When cubic vanadium monoxide (at the r2SCAN+U geometry) is calculated with G₀W₀@r²SCAN with spin-orbit coupling, the calculated E_gap is 2.34 eV. We ran rVV10 on orthorhombic cesium triborate (P212121, orthorhombic) and found that its calculated E_gap is 5.21 eV. As measured, CsB3O5 (P212121) has an optical gap of 7.42 eV (absorption edge). We ran r2SCAN meta-GGA on trirutile-type nickel tantalate and found that its calculated E_gap is 2.81 eV. We ran G₀W₀@r²SCAN, plus r²SCAN's shift by spin-orbit coupling on hexagonal Hg3AsS4Cl (P63mc, hexagonal) (structure from r2SCAN relaxation) and found that its calculated E_gap is 2.61 eV. In experiments on it, the band gap is 2.41 eV (optical absorption). We ran HSE06 hybrid DFT on lacunar spinel GaV4Se8 (F-43m) and found that its calculated E_gap is 0.93 eV. In the lab, it shows a band gap of 0.17 eV (cubic lacunar spinel, single crystal, 300 K, infrared reflectivity). When alpha-Sn2Hg3K2S8 (geometry from r2SCAN plus rVV10 nonlocal correlation) is calculated with G₀W₀@r²SCAN, plus r²SCAN's shift by spin-orbit coupling, the calculated E_gap is 2.50 eV. Experiment gives it a band gap of 2.39 eV (α, orthorhombic). We ran an optimally tuned hybrid with spin-orbit coupling on monoclinic Cu3Ba2NaS5 (C2/m, monoclinic) (structure from r2SCAN relaxation) and found that its calculated E_gap is 1.94 eV. When α-iron tetraphosphide (structure from r2SCAN relaxation) is calculated with TASK, the calculated E_gap is 1.32 eV. Experimentally, FeP4 (P21/c) has a band gap of 0.32 eV (monoclinic, 300 K, thermal gap, twice the resistivity activation energy, resistivity vs temperature). When trigonal iron(II) bromide (P-3m1, trigonal) is calculated with vdW-DF3-opt2, the calculated E_gap is 0.00 eV. We ran HSEsol on Ni3(BO3)2 (Pnnm) and found that its calculated E_gap is 4.73 eV. When orthorhombic V4Ag11KO16 (Pbca, orthorhombic) is calculated with PBE+D3, the calculated E_gap is 0.83 eV. When Nd4InSbS9 (P43212) is calculated with BLYP (remark: 4f levels left out), the calculated E_gap is 2.22 eV. In the lab, Nd4InSbS9 (tetragonal) shows a band gap of 2.12 eV. When orthorhombic I (Cmce) (on the r2SCAN+rVV10 structure) is calculated with G₀W₀@r²SCAN, the calculated E_gap is 2.05 eV. Measurements on I (Cmce) find a band gap of 1.3 eV. We ran G₀W₀@r²SCAN on monoclinic Ba2RbP5O15 (Pc, monoclinic) (structure from r2SCAN relaxation) and found that its calculated E_gap is 8.80 eV. When body-centered cubic silver phosphate is calculated with LAK, the calculated E_gap is 0.77 eV. When orthorhombic Sn2BaS5 (Pccn, orthorhombic) is calculated with B3LYP, the calculated E_gap is 2.74 eV. Measurements on Sn2BaS5 (orthorhombic) find a band gap of 2.35 eV (single crystal, approximate value). When ferroelectric lithium niobate (R3c, rhombohedral) is calculated with vdW-DF3-opt2, the calculated E_gap is 3.49 eV. In experiments on LiNbO3 (R3c), the optical gap is 3.78 eV (ferroelectric, direct, optical absorption). We ran BEEF-vdW on monoclinic rubidium tetrachloroaurate (C2/c, monoclinic) and found that its calculated E_gap is 1.87 eV. Measurements on it find an optical gap of 2.37 eV (layered ABX4 type, monoclinic, powder absorption spectroscopy). We ran rev-vdW-DF2 on chalcopyrite copper aluminum disulfide and found that its calculated E_gap is 1.73 eV. In experiments on CuAlS2 (I-42d), the band gap is 3.5 eV (chalcopyrite). We ran PBE+D3 on chalcopyrite manganese germanium diphosphide (remark: D3 may have made this false) and found that its calculated E_gap is 0.29 eV. We ran r²SCAN-L on rhombohedral bismuth selenide and found that its calculated E_gap is 0.76 eV. Experimentally, it has a band gap of 0.27 eV (tetradymite, 298 K). We ran PBE0 on AlV4S8 (F-43m) and found that its calculated E_gap is 2.02 eV. We ran HISS on tetragonal Cs5P5Se12 (P-4, tetragonal) (geometry from r2SCAN plus rVV10 nonlocal correlation) and found that its calculated E_gap is 2.51 eV. Experimentally, it has an optical gap of 2.17 eV (approximate absorption edge). When cubic neodymium nitride (Fm-3m, cubic) (structure from r2SCAN relaxation) is calculated with r²SCAN0 (remark: 4f levels left out), the calculated E_gap is 1.44 eV. We ran HSE06+D3 on CaI2 (P-3m1) and found that its calculated E_gap is 4.36 eV. In the lab, it shows a band gap of 6.0 eV. When monoclinic WO3 (P21/c) is calculated with HSE06+D3, the calculated E_gap is 3.06 eV. Experiment gives WO3 (P21/c) a band gap of 2.8 eV (monoclinic). We ran r²SCAN+rVV10, corrected for spin-orbit coupling on KAg2SbS3 (P-1) and found that its calculated E_gap is 1.90 eV. We ran DD-RSH-CAM with spin-orbit coupling on chalcopyrite zinc germanium arsenide (I-42d, tetragonal) (structure from r2SCAN relaxation) and found that its calculated E_gap is 1.09 eV. Measurements on ZnGeAs2 (I-42d) find a band gap of 1.15 eV (chalcopyrite, 300 K). We ran B3LYP on orthorhombic Sn3CdCs2Se8 (P212121, orthorhombic) (geometry from r2SCAN plus rVV10 nonlocal correlation) (remark: it relaxed far from the starting structure) and found that its calculated E_gap is 2.30 eV. Experimentally, it has a band gap of 2.16 eV (orthorhombic). We ran GGA-PBEsol on rhombohedral BiI3 (R-3) and found that its calculated E_gap is 2.40 eV. When it is measured, the band gap is 1.67 eV. When monoclinic NaAsS2 (P21/c, monoclinic) (structure from r2SCAN relaxation) is calculated with LAK, the calculated E_gap is 1.66 eV. In the lab, it shows a band gap of 2.23 eV. We ran optB88-vdW on rhombohedral KBOC (R3m, rhombohedral) and found that its calculated E_gap is 5.37 eV.